Calculated properties

According to r2SCAN+rVV10, W2SnO8 (space group C2/c) has a B_0 of 119 GPa.
At the r2SCAN+rVV10 level, HgMg4S5(20-1) (space group C2/m) shows a surface energy σ of 0.70 J/m².
At the r2SCAN+rVV10 level, ZnCu2SiSeS3 (space group P1) shows a shear elastic modulus of 37 GPa and an elastic modulus (E) of 96 GPa.
At the Boltzmann equation in PET-MAD, on a structure that the potential relaxed and DFT didn't level, SnO2 (space group P42/mnm) (temperature: 300) shows an orientationally averaged κ_ph at T = 300 K from the BTE with MLIP force constants of 44.96 W/mK, a κ_L along the highest-κ_L direction (BTE, MLIP, 300 K) of 59.67 W/mK, a smallest principal value of the MLIP-based BTE lattice thermal conductivity tensor at 300 K of 37.61 W/mK, a κ_L anisotropy (max/min) at 300 K from the phonon BTE with an ML potential of 1.59, an average lattice thermal conductivity without isotope scattering at 300 K from the Boltzmann transport equation with a machine-learned interatomic potential of 47.68 W/mK and an avg. phonon linewidth/frequency (300 K, BTE, ML potential) of 0.67 %. Measurements on SnO2 (P42/mnm) find a thermal conductivity of 0.302 W/(cm K) (ceramic, 310.5 K, 98 wt% SnO2, bulk density 6.56 g/cm3).
According to r²SCAN, β-BaB4O7 has a volume per atom of 8.9 Å^3/atom.
According to r²SCAN, Sc2GeO5 (space group C2/c) has a κ-weighted median phonon MFP (r2SCAN, BTE, 300 K) of 82.1 nm and a four-phonon contribution to the total scattering rate of heat-carrying phonons at 300 K (BTE, r2SCAN) of 3.1 %.
According to HSE06, Nb3Sc11O24 (space group P1) has a net magnetization of 0.00 μB per atom.
According to r2SCAN, of the electrons alone, at long wavelengths, Ba3NiO4 (space group Pbam) has a birefringence Δn of 0.304 and a RI of 2.472.
According to r²SCAN, Ca3Cu4Zn4 (space group I-43m) has a formation energy from the elements of -0.20 eV per atom.
At the PBEsol level, Zr3InN2 (space group P6_3/mmc) shows a calculated density of 7.56 g cm⁻³, an energy relative to the most stable decomposition products of 28 meV/atom and a DOS(E_F) of 0.55 per eV per atom.
According to r²SCAN, In2La4O (space group I4/mmm) has a formation energy from the elements of -1.25 eV per atom.
According to r2SCAN+U, MnCa3O4(31-1) (space group C2/m) has a surface energy σ of 0.75 J/m².
At the strained cells' stresses (r2SCAN+rVV10) level, SnSb2Te4 (space group R-3m) shows a P-wave modulus (AMSET input) of 63 GPa.
At the linear response in PBEsol level, NaCl-type ZrAs shows an EPC constant λ of 0.77.
At the r2SCAN+rVV10 level, Lu2MgSe4 (space group Fd-3m) shows a formation energy from the elements of -1.92 eV per atom.
According to r²SCAN, CuHfSi2 (space group P4/nmm) has a maximum zone-center phonon frequency without the nonanalytic correction of 359 1/cm.
At the r²SCAN level, the (001) surface of Sr2Ca2Bi2O (space group I4/mmm) shows a surface energy σ of 0.37 J/m².
At the r²SCAN level, Ta2La3N6 (space group I4/mmm) shows a calculated density of 8.57 g cm⁻³, an energy relative to the most stable decomposition products of -150 meV/atom, a cohesive energy of 6.77 eV per atom and a DOS(E_F) of 0.16 per eV per atom.
At the G₀W₀@r2SCAN level, SrK3 (space group Pm-3m) shows an excited-electron lifetime at 2 eV from one-shot GW of 2.3 fs, an electron λ_inel (2 eV, G₀W₀) of 0.5 nm, an electron λ_inel (5 eV, G₀W₀) of 0.2 nm, an inelastic lifetime τ of 2 eV holes in the G0W0 approximation of 1.3 fs and a G0W0 hole inelastic mean free path at 2 eV of 0.6 nm.
According to r²SCAN, ScCu4In (space group F-43m) has a B_0 of 128 GPa.
At the r²SCAN level, Nb5Sr4O15(20-1) (space group C2/m) shows a vacuum work function of 3.16 eV.
At the r²SCAN level, VMg2N3 (space group Cmc2_1) shows a formation energy from the elements of -1.16 eV per atom.
According to r2SCAN+U, β-VO(SO4) (space group Pnma) (remark: without LO-TO splitting) has a highest optical phonon frequency at Γ of 1216 1/cm.
According to r²SCAN, Ti4BN2(001) (space group Cmcm) has a surface energy σ of 2.68 J/m².
At the r²SCAN level, chalcopyrite ZnGeP2 shows a κ_L along a at 300 K (BTE, r2SCAN) of 41.46 W/mK, a phonon thermal conductivity along b at 300 K from r²SCAN Boltzmann transport calculations of 41.46 W/mK, a c-axis lattice thermal conductivity at 300 K from the Boltzmann transport equation with r2SCAN of 41.46 W/mK, a κ-weighted median phonon MFP (r2SCAN, BTE, 300 K) of 502.1 nm, a κ_L (avg., isotopically pure, 300 K, r2SCAN-BTE) of 45.06 W/mK and a four-phonon contribution to the total scattering rate of heat-carrying phonons at 300 K (BTE, r2SCAN) of 8.0 %. In the lab, it shows a thermal conductivity of 35 W/(m K) (in the basal plane, 300 K) and a thermal conductivity of 36 W/(m K) (along c, 300 K).
At the r²SCAN level, AuY5Te4(110) (space group I4/m) shows a surface energy σ of 0.58 J/m².
At the r²SCAN level, the (102) surface of VNi2P3 (space group Pmc21) (no spin) shows a surface energy σ of 1.11 J/m².
At the PBEsol, with HSE06's band energies level, K2NaAlAs2 (space group Ibam) shows a percentage of n-type resistivity due to acoustic-phonon scattering, rounded to the nearest 5% of 0.00 %, an electron transport lifetime τ_tr of 30 fs, an electron mobility μ_e along the most favorable axis, from full electron–phonon matrix elements of 300 cm²/(V s), an absolute value of the Seebeck coefficient S at n = 10¹⁸ cm⁻³ (n-type, same model) of 260 uV/K, a HSE06 electron DOS effective mass of 0.18 m₀ and a weighted electron mobility μ(m*_DOS/m_e)^(3/2) of 21 cm²/(V s).
At the r2SCAN+rVV10 level, IrRu5 (space group P-62m) shows a lowest intraband plasma frequency over all polarization directions of 7.22 eV, a maximum plasma frequency over all directions of 8.37 eV, an ω_p,a of 7.22 eV, a plasma frequency along the b axis of 7.22 eV, an intraband plasma frequency for c-axis polarisation of 8.37 eV and a v_F (rms) of 6.27 10⁵ m/s.
At the r²SCAN level, Ac2Ca3Ge4 (space group P2_1/c) shows a volume per atom of 28.0 Å^3/atom.
According to r²SCAN, Ni4CaP2(100) (space group P4_2/mnm) (spin-unpolarized) has a surface energy σ of 1.60 J/m².
According to r2SCAN+rVV10, Sn3Bi2Te6 (space group R-3m) has a calculated density of 6.97 g cm⁻³, an energy relative to the most stable decomposition products of 0 meV/atom and a cohesive energy of 3.02 eV per atom.